{"formula": "CdZn₄Se₅", "sg": "No. 160", "xc": "SevenNet-l3i5+D3(BJ) (machine-learned potential)", "average volume per atom [Å³ per atom]": 24}
{"formula": "D022 tantalum trialuminide", "xc": "SCAN", "average volume per atom [Å³ per atom]": 16, "measured": "volume 15.75 Å³/atom (293 K, diffraction)"}
{"formula": "Sn₃As₅", "sg": "No. 160", "case": "1 GPa", "xc": "MACE-MPA-0 (machine-learned potential)", "average volume per atom [Å³ per atom]": 24}
{"formula": "cristobalite silica", "sg": "No. 92", "case": "under biaxial strain of +1% in the (110) plane", "xc": "PET-OMAD-S (machine-learned potential)", "average volume per atom [Å³ per atom]": 15, "measured": "unstrained SiO2 (P41212): volume 14.27 Å³/atom (diffraction)"}
{"formula": "CdZn", "sg": "No. 187", "xc": "PBEsol", "average volume per atom [Å³ per atom]": 18}
{"formula": "CoPtPdNi", "sg": "No. 6", "xc": "EAM (force field)", "average volume per atom [Å³ per atom]": 13}
{"formula": "SnGeSi₂O₈", "sg": "No. 47", "xc": "MACE-MPA-0 (machine-learned potential)", "average volume per atom [Å³ per atom]": 10}
{"formula": "HfTi₂SiO₈", "sg": "No. 12", "case": "under biaxial strain of -1% in the (001) plane", "xc": "PBE", "average volume per atom [Å³ per atom]": 10}
{"formula": "ScYN₂", "sg": "No. 123", "xc": "PBE", "average volume per atom [Å³ per atom]": 13}
{"formula": "CdHgTe₂", "sg": "No. 115", "case": "1 GPa", "xc": "CHGNet 0.3.0 (machine-learned potential)", "average volume per atom [Å³ per atom]": 36}
{"formula": "Ga₂AlN₃", "sg": "No. 164", "case": "8 GPa", "xc": "WC", "average volume per atom [Å³ per atom]": 9}
{"formula": "GaBN2", "sg": "P-4m2", "xc": "PBEsol", "average volume per atom [Å³ per atom]": 8}
{"formula": "Zr2S3Te", "sg": "P3m1", "xc": "PBE+D3(BJ)", "average volume per atom [Å³ per atom]": 23}
{"formula": "NaYAsBr", "sg": "No. 160", "case": "6 GPa", "xc": "PBE", "average volume per atom [Å³ per atom]": 24}
{"formula": "NaLiTa₂O₆", "sg": "No. 146", "case": "-1.5% [0001] uniaxial strain", "xc": "MACE-MPA-0 (machine-learned potential)", "average volume per atom [Å³ per atom]": 12}
{"formula": "In₂GaPAs₂", "sg": "No. 71", "xc": "PBEsol", "average volume per atom [Å³ per atom]": 21}
{"formula": "Al₄PSb₃", "sg": "No. 8", "xc": "PBEsol", "average volume per atom [Å³ per atom]": 27}
{"formula": "SiGe", "sg": "No. 194", "xc": "PBE", "average volume per atom [Å³ per atom]": 18}
{"formula": "InGa₄AlN₆", "sg": "No. 156", "xc": "r²SCAN", "average volume per atom [Å³ per atom]": 12}
{"formula": "1T-titanium diselenide", "xc": "LDA", "average volume per atom [Å³ per atom]": 20, "measured": "volume 21.60 Å³/atom (diffraction)"}
{"formula": "MnRhNiSn", "sg": "F-43m", "case": "+3% biaxial strain in the (111) plane", "xc": "PBEsol", "average volume per atom [Å³ per atom]": 15}
{"formula": "CdHgS₂", "sg": "No. 115", "xc": "LDA", "average volume per atom [Å³ per atom]": 24}
{"formula": "MoSi2-type Cr₂Al", "xc": "PBEsol", "average volume per atom [Å³ per atom]": 12}
{"formula": "PbZrO3", "sg": "P4mm", "case": "+2% biaxial strain in the (001) plane", "xc": "PET-MAD-S 1.6 (machine-learned potential)", "average volume per atom [Å³ per atom]": 15, "measured": "unstrained PbZrO3 (Pbam): volume 14.25 Å³/atom (300 K, diffraction)"}